First-principles data

| crystal | symmetry | case | theory | remark | result | measured |
|---|---|---|---|---|---|---|
| rhombohedral Ti5C2N3 | No. 166 | -1% (0001) biaxial strain | PBEsol | - | a 2.969 Å; c 36.98 Å; mass per unit volume 5.391 g/cm³; avg. NN distance r_NN 2.104 Å; minimum first-shell distance around Ti 2.094 Å; maximum first-shell bond length around titanium 2.126 Å | - |
| tetragonal Ag2Li4BiSb | No. 129 | +1% [100] uniaxial strain | PBEsol | - | c 15.01 Å; mass per unit volume 6.703 g/cm³; avg. NN distance r_NN 2.854 Å; minimum first-shell distance around Bi 2.901 Å; maximum first-shell bond length around bismuth 3.079 Å; mean strain normal to the load axis -0.346 % | - |
| CsScCl4 | P42/nmc | -1% biaxial strain in the (001) plane | PET-MAD-S 1.6 (machine-learned potential) | - | atomic volume 38 Å³ per atom | - |
| tetragonal Fe3Co2Ni | No. 123 | - | revPBE | - | net spin moment 2.1 μB per atom | - |
| orthorhombic AlB2P3 | No. 63 | - | rev-vdW-DF2 | - | a 3.383 Å; b lattice parameter 18.40 Å; mass per unit volume 2.227 g/cm³; avg. NN distance r_NN 1.932 Å; minimum first-shell distance around Al 2.206 Å; maximum first-shell bond length around aluminum 2.288 Å | - |
| rhombohedral ScAl3O6 | No. 146 | - | GW (G0W0@PBE) | - | theoretical smallest direct gap 7.958 eV | - |
| BaSrV2O6 | P-6m2 | - | PBE | - | atomic volume 13 Å³ per atom | - |
| orthorhombic ordered Zr0.25Ti0.75O2 | No. 71 | +1% (001) biaxial strain | r2SCAN | doubtful | electron band mass 1.08 mₑ | - |
| wurtzite zinc monoxide | - | - | PBE | - | bulk modulus 127 GPa | bulk modulus = 141.4 GPa |
| tetragonal ordered Zn2Ge0.5Si0.5O4 | No. 82 | +4.5% strain along [100], no Poisson relaxation | PBE | - | electron band mass 0.28 mₑ | - |
| LuSc3AlN5 | R3m | - | PBE | doubtful | c 38.73 Å | - |
| Au2AsCl | R3m | - | PBEsol+D4 | - | N(E) within ~0.2 eV of E_F 0.311 states/eV per atom; Fermi-surface average of v_F 5.264 10⁵ m/s | - |
| orthorhombic diphosphorus pentaselenide | No. 43 | +2.4% (100) biaxial strain, out-of-plane dimension fixed | PBE+rVV10L | - | directional harmonic mean hole mass ⟨1/m_h*⟩⁻¹ 0.700 mₑ | - |
| monoclinic ordered Sn1.5GeSi0.5N4 | No. 6 | - | HSE06@PBE | - | theoretical smallest direct gap 2.029 eV | - |
| tetragonal hafnium dioxide | No. 137 | - | PBEsol | - | static ε_r 54 | HfO2 (phase not stated): static permittivity = 21 (approximate value) |
| face-centered cubic wolfram | - | - | PBE | - | N(E) within ~0.2 eV of E_F 1.296 states/eV per atom; Fermi-surface average of v_F 4.690 10⁵ m/s | - |
| tetragonal zirconium oxide | No. 141 | keeping the TiO2 lattice | GW (G0W0@PBE) | - | theoretical smallest direct gap 5.754 eV | unstrained ZrO2 (monoclinic, P21/c): smallest direct gap = 5.3 eV (electron energy loss spectroscopy) |
| anatase-type tin(IV) oxide | - | - | MACE-MPA-0 (machine-learned potential) | - | lowest q = 0 optical phonon frequency ν_opt (minus sign if imaginary) 124.6 1/cm | - |
| tetragonal Ba6PtSnO2 | No. 123 | - | LDA | - | mass per unit volume 6.573 g/cm³; avg. NN distance r_NN 2.850 Å; a 5.292 Å; c 10.55 Å; mean bond length between the Pt site and its 12 nearest neighbours 3.683 Å | - |
| trigonal RhPt2Ni | No. 156 | - | PET-OMat-S (machine-learned potential) | - | E_form 0.0 eV atom⁻¹ | - |
| ScFeCl6 | - | nanosheet | rSCAN | - | max. atomic spin moment m_s 3.953 μB | - |
| orthorhombic YScAlN3 | No. 44 | under an applied pressure of 4 GPa | PBEsol | doubtful | electron band mass 0.27 mₑ | - |
| Pb2SnSe3 | I4/mmm | at 2 GPa | PBEsol | - | a 4.230 Å; c 17.95 Å; mass per unit volume 7.960 g/cm³; avg. NN distance r_NN 2.962 Å; minimum first-shell distance around Sn 2.933 Å; maximum first-shell bond length around tin 2.991 Å | - |
| monoclinic MoNbVSi6 | No. 3 | - | PBE | - | mass per unit volume 5.489 g/cm³; avg. NN distance r_NN 2.519 Å; a 4.672 Å; b lattice parameter 6.488 Å; c 4.683 Å; cell angle beta (conventional cell) 119.5 deg | - |